Computed values

compound & symmetry & system & measured & method & remark & result \\
\hline
wolframite-type ScNbO4 & P2/c & - & - & TASK & - & calculated excess of the least direct gap over the band gap in TASK 0.06 eV \\
Sc2WC2 & C2/m & - & - & DFT (r2SCAN) & - & formation energy -0.5 eV per atom \\
CuSbTe & Pmn21 & - & - & DFT (r2SCAN) & - & formation energy 0.0 eV per atom \\
ZnSn(BO3)2 & R-3 & - & - & hybrid DFT (HSE06) & - & volume 10 Å³ per atom \\
Fe3Pt4Cu & P4/mmm & - & - & DFT-PBEsol & - & phonon-limited resistivity at 300 K along the best direction 4.52 μΩ cm; mean spin polarisation of a current that phonons alone scatter 89 %; size of the mean spin polarisation of a current that phonons alone scatter 89 %; largest spin polarisation along any direction of a current that phonons alone scatter 91 % \\
Al3LaZn(103) surface & I4mm & - & - & DFT (r2SCAN) & - & surface energy 1.1 J/m² \\
AlB2-type CaGa2 & P6/mmm & - & CaGa2 (P63/mmc): formation enthalpy = -116 kJ/mol (give or take 0.05, at 298 K, by liquid-gallium solution calorimetry) & DFT (r2SCAN) & - & formation energy -0.6 eV per atom \\
InS4Sb & P2/m & - & - & r²SCAN+rVV10 with independent particles and HSE06's gap, at long wavelengths & - & long-wave birefringence by independent particles 0.055; long-wave refractive index by independent particles 2.78 \\
Ga2In6O8Pt & Fm-3m & - & - & DD-r²SCANH with spin-orbit coupling & - & excess of the least direct gap over the band gap by DD-r2SCANH 0.04 eV \\
CrFeO8P2 & P21/m & - & - & r²SCAN+U & - & calculated least direct gap 2.18 eV \\
defect chalcopyrite CdGa2Te4 & - & - & density = 5.77 g/cm³ (defect chalcopyrite) & r²SCAN+rVV10 & - & density 5.66 g/cm³; energy above competing phases -16 meV/atom; cohesive energy 2.93 eV/atom \\
Ag2GeHgSTe3 & Cm & - & - & HSE06 with spin-orbit coupling where it matters, at 300 K & - & density-of-states mass of the electrons in HSE06 0.15 mₑ \\
tetragonal BiOBr & P4/nmm & - & - & r²SCAN+rVV10 & - & lattice thermal conductivity along a at 300 K by the Boltzmann equation in r2SCAN 4.90 W/(m K); lattice thermal conductivity along b at 300 K by the Boltzmann equation in r2SCAN 4.90 W/(m K); lattice thermal conductivity along c at 300 K by the Boltzmann equation in r2SCAN 0.97 W/(m K); free path beyond which half of the heat is carried at 300 K by the Boltzmann equation in r2SCAN 19.8 nm; mean lattice thermal conductivity with one isotope of each element at 300 K by the Boltzmann equation in r2SCAN 3.61 W/(m K); share of the heat-carrying phonons' scattering that is by four-phonon collisions at 300 K by the Boltzmann equation in r2SCAN 12.8 % \\
GeLi8O6 & P63cm & wavelength: 193, thickness: 2000, diameter: 50, bias: 3, gap: HSE06, bands: semilocal, shift: 0.75 & - & HSE06, with r²SCAN's spin-orbit correction and a shift set by hand & with an input set by hand & calculated band gap in the photodiode 6.24 eV \\
Rh2Si2Y & I4/mmm & - & - & DFT (r2SCAN) & - & resistivity at 300 K of a square wire 8 nm wide in r2SCAN, with any correction for spin-orbit coupling 22.8 μΩ cm; Drude lifetime of the electrons at 300 K in r2SCAN, with any correction for spin-orbit coupling 14.0 fs; phonon-limited resistivity at 77 K by Ziman's formula in r2SCAN, with any correction for spin-orbit coupling 2.19 μΩ cm; plasma energy in r2SCAN, with any correction for spin-orbit coupling 4.31 eV; rise of the phonon-limited resistivity with temperature at 300 K in r2SCAN, with any correction for spin-orbit coupling 0.395 % per K; ratio of the highest to the lowest resistivity by direction in r2SCAN, with any correction for spin-orbit coupling 2.16 \\
Ca2MoO4 & Pbca & - & - & hybrid DFT (HSE06) & - & largest atomic moment 1.00 μB; magnetisation 0.00 T; lead of parallel spins over the best other order -73 meV per magnetic atom \\
AlMn3V2 & Cmmm & - & - & DFT (r2SCAN) & - & shear modulus 85 GPa; Young's modulus 199 GPa \\
MoN2Ti & P63/mmc & - & - & time-dependent r²SCAN & - & main peak of electron energy loss by TDDFT 26.8 eV \\
ZnNi9O10 & P-1 & - & - & r²SCAN+U & - & net magnetic moment 0.1 μB per atom \\
Na2O4PtZn(010) surface & P2/c & - & - & DFT (r2SCAN) & - & surface energy 1.1 J/m² \\
In2La6O & Fm-3m & - & - & DFT-PBEsol & - & net magnetic moment 0.0 μB per atom \\
ordered Hg0.4Cd0.4Zn0.2Te & C2 & - & - & hybrid DFT (HSE06) & - & calculated least direct gap 1.00 eV \\
In4S8Sb & Cm & - & - & DFT (r2SCAN) & - & density 3.85 g/cm³; energy above competing phases 103 meV/atom; cohesive energy 3.30 eV/atom; states at Fermi level 0.18 per eV per atom \\
Ba4LiPb12 & Im-3m & - & - & DFT (r2SCAN) & - & volume 33 Å³ per atom \\
scheelite-type BaO4W & I41/a & - & - & G0W0 with spin-orbit coupling & - & calculated band gap 7.3 eV \\
antiperovskite AlCLu3 & - & - & - & DFT (r2SCAN) & - & net magnetic moment 0.0 μB per atom \\
Al3Pd2Y & P6/mmm & - & - & DFT (r2SCAN) & - & formation energy -0.9 eV per atom \\
Ba2PdSn3 & P6/mmm & - & - & DFT (r2SCAN) & - & density 6.19 g/cm³; energy above competing phases 13 meV/atom; cohesive energy 3.76 eV/atom; states at Fermi level 0.37 per eV per atom \\
hexagonal perovskite H3MgRb & P63/mmc & - & - & DFT (r2SCAN) & - & formation energy -0.3 eV per atom \\
LaIrGe3 & I4mm & - & - & DFT (r2SCAN) & - & density 9.12 g/cm³; energy above competing phases -57 meV/atom; cohesive energy 5.31 eV/atom; states at Fermi level 0.28 per eV per atom \\
As2Ge3P(20-1) surface & C2/m & - & - & r²SCAN+rVV10 & - & surface energy 0.2 J/m² \\
double perovskite Ba2MnMoO6 & Fm-3m & - & - & Boltzmann equation in r²SCAN+U & without scattering by spins & ratio of the best direction's lattice thermal conductivity to the worst's at 300 K by the Boltzmann equation in r2SCAN+U 1.00; lattice thermal conductivity in its worst direction at 300 K by the Boltzmann equation in r2SCAN+U 3.64 W/(m K); mean lattice thermal conductivity at 300 K by the Boltzmann equation in r2SCAN+U 3.64 W/(m K); mean lattice thermal conductivity in r2SCAN+U at 300 K in grains of 20 nm 2.25 W/(m K) \\